Simulation summary

Within GGA-PBEsol, tetragonal CdPbGeTe4 in I-4 is found to have an average volume per atom of 35.8 Å³ per atom.
Within GGA-PBEsol, reidite (zirconium(IV) silicate) in I41/a (biaxial ε∥ = +1%, (100) plane) is found to have an average volume per atom of 9.9 Å³ per atom. Measurements on unstrained ZrSiO4 (I41/a) find a volume of 10.09 Å³/atom (diffraction).
monoclinic Ni3Pd2Co in C2 (-2% [001] uniaxial strain) was studied in GGA-PBEsol, where its average volume per atom equals 11.9 Å³ per atom.
Within GGA-PBEsol, ZrTaSiGe in Pmm2 is found to have an average volume per atom of 16.9 Å³ per atom.
Within r²SCAN, tetragonal CuZnCeO4 in I4mm is found to have an average volume per atom of 12.0 Å³ per atom.
tetragonal ordered In0.5Al0.5N in I-42d was studied in PET-MAD-S 1.6+D3(BJ) (machine-learned potential), where its average volume per atom equals 12.6 Å³ per atom.
Within MEAM (force field), Cu3Au-type MnNi3 (biaxial ε∥ = -1%, (111) plane) is found to have an average volume per atom of 11.1 Å³ per atom. Measurements on unstrained MnNi3 (Pm-3m) find a volume of 11.60 Å³/atom (diffraction).
Within SevenNet-l3i5+D3(BJ) (machine-learned potential), trigonal Mg3H4O5 in P-3m1 (-1% [1-100] uniaxial strain) is found to have an average volume per atom of 8.2 Å³ per atom.
Within GGA-PBE, trigonal MoZr2N3 in P-3m1 is found to have an average volume per atom of 11.4 Å³ per atom.
rhombohedral ZrFe2BaO6 in R3 was studied in GGA-PBEsol, where its average volume per atom equals 12.1 Å³ per atom.
rhombohedral ordered Mg0.4Cd0.4Hg0.2Te in R3m was studied in GGA-PBEsol, where its average volume per atom equals 34.0 Å³ per atom.
NbW2MoSe8 in Pmm2 (-3% uniaxial strain along [001]) was studied in PBE+D3(BJ), where its average volume per atom equals 19.7 Å³ per atom.
Within LAK, A15 GaMo3 in Pm-3n is found to have an average volume per atom of 15.7 Å³ per atom. Measurements on it find a volume of 15.06 Å³/atom (40 K, diffraction).
Sn2ZrTiO6 in P4mm was studied in MACE-MPA-0 (machine-learned potential) (remark: doubtful: it relaxed to a cell whose proportions differ from the given one's by over 8%), where its average volume per atom equals 15.1 Å³ per atom.
CdZn3S3Se in R3m (-1% uniaxial strain along [0001]) was studied in PET-OMat-S (machine-learned potential), where its average volume per atom equals 22.3 Å³ per atom.
Within PET-MAD-S 1.6 (machine-learned potential), trigonal NiCoTiSi6 in P3m1 (5 GPa) is found to have an average volume per atom of 13.4 Å³ per atom.
Within GGA-PBE, tetragonal In2Ni in I4/mmm is found to have an average volume per atom of 19.6 Å³ per atom.
Within PET-MAD-S 1.6+D3(BJ) (machine-learned potential), monoclinic ZrHf2S2Se4 in Cm (2 GPa) is found to have an average volume per atom of 23.0 Å³ per atom.
cubic FePt (iron platinum) in Pm-3m was studied in r²SCAN (remark: not the ground state), where its average volume per atom equals 14.2 Å³ per atom. As measured, FePt (P4/mmm) has a volume of 13.80 Å³/atom (diffraction).
Within DFT-LDA, Sr2PbZrO6 in Fm-3m is found to have an average volume per atom of 14.4 Å³ per atom.
Within GGA-PBEsol, cubic In2PdLi in Fm-3m is found to have an average volume per atom of 17.3 Å³ per atom.
trigonal NbTiCrN3 in P-3m1 was studied in GGA-PBEsol, where its average volume per atom equals 9.4 Å³ per atom.
orthorhombic TiTaSi2 in Cmmm was studied in GGA-PBE, where its average volume per atom equals 15.3 Å³ per atom.
cubic FeZrSr2O6 in Fm-3m was studied in GGA-PBE (remark: doubtful), where its average volume per atom equals 12.5 Å³ per atom.